Computed values

DD-PBE0 gives trigonal InAl2N3 (P3m1, No. 156) a calculated band gap of 2.44 eV. HSE06+D3(BJ) gives trigonal Se (P3121, No. 152) ([11-20], [0001] shear strain component = +0.75%) a calculated band gap of 1.13 eV. In experiments on unstrained Se (hexagonal selenium, P3121), the band gap is 1.8 eV (quoted experimental value). HSE06 predicts that tetragonal MgPt6Sn (P4/mmm, No. 123) (in the MgPt6Al lattice) has a calculated band gap of 0.00 eV. optB86b-vdW gives orthorhombic Li2SnO3 (Cmmm, No. 65) a calculated band gap of 2.24 eV.